| crystal | space group | case | experiment | functional | remark | electron work function [eV] |
|---|---|---|---|---|---|---|
| fluorite-type CoSi2(111) slab | - | 6.1 Å film | CoSi2 (Fm-3m): work function = 4.4 eV (approximate mid-value of reported values) | PBEsol | - | 5.21 |
| TaSnSe4 | P2/m | sheet, 1 layer | - | PBE+D3(BJ) | - | 5.31 |
| GeSb2Se2Te2 | R3m | two-dimensional structure, 2 layers | - | LDA | doubtful | 5.83 |
| Nb3Te4(0001) slab | P63/m | 9.1 Å film | - | PBE | - | 4.41 |
| Mo3N2W(100) slab | Imm2 | 6.3 Å film | - | RPBE | - | 3.49 |
| Si2Ta(001) slab | I4/mmm | 16.3 Å film | Si2Ta (P6422): work function = 4.75 eV | revPBE | - | 4.21 |
| AsNbPTa(100) slab | Imm2 | 10.1 Å film | - | LDA | - | 4.93 |
| pyrite-type PtBi2 | Pa-3 | (001) surface, 6.7 Å film | - | PBEsol | - | 4.23 |
| dhcp Ag(0001) slab | - | 7.0 Å film | Ag (phase not stated): work function = 4.3 eV (average of many determinations) | PBEsol | doubtful: the k-mesh, or the interpolation on it, may be too coarse | 4.73 |
| AgMo4(010) slab | Fmmm | 8.8 Å film | - | PBE | - | 4.45 |
| rock-salt InN(001) slab | - | 13.9 Å film | - | PBEsol | doubtful | 4.33 |
| FeSi-type RuSi(001) slab | - | 4.7 Å film | - | PBE | - | 4.50 |
| NiSi4Ti(11-20) slab | R-3m | 7.3 Å film | - | LDA | - | 4.69 |
| CuO2Sn | P4mm | two-dimensional structure, 2 layers | - | vdW-DF-cx | doubtful | 5.29 |
| YAuSn | P63mc | (10-10) surface, 8.2 Å film | - | r2SCAN | - | 4.54 |
| HfSe4Ta | P2/m | two-dimensional structure, 2 layers | - | LDA | - | 5.14 |